Computed values

Task: estimate the r2SCAN result for ceria (cerium(IV) oxide) [Fm-3m].
Answer: mean atomic volume 13.4 Å^3/atom
In the lab, it shows a volume of 13.20 Å³/atom (diffraction).

Task: estimate the HSE06+D3 result for AgZnGaS3 [I-42d].
Answer: mean atomic volume 20.3 Å^3/atom

Task: estimate the r²SCAN+U result for Sr7ZnW16O48 [Cm].
Answer: mean atomic volume 13.7 Å^3/atom

Q: What does r²SCAN0 give for Ca23CuHf4O32 [Cm]?
A: The mean atomic volume is 14.2 Å^3/atom.

Task: estimate the r2SCAN result for ReOs [P-6m2].
Answer: mean atomic volume 14.3 Å^3/atom

Task: estimate the HSE06 result for InNbO3 [C2/m].
Answer: mean atomic volume 17.4 Å^3/atom

Q: What does r²SCAN+rVV10 give for Lu2Zr2O7 [C2/m]?
A: The mean atomic volume is 15.6 Å^3/atom.

Q: What does r2SCAN give for Ba3Ga5 [P6_3/mmc]?
A: The mean atomic volume is 27.7 Å^3/atom.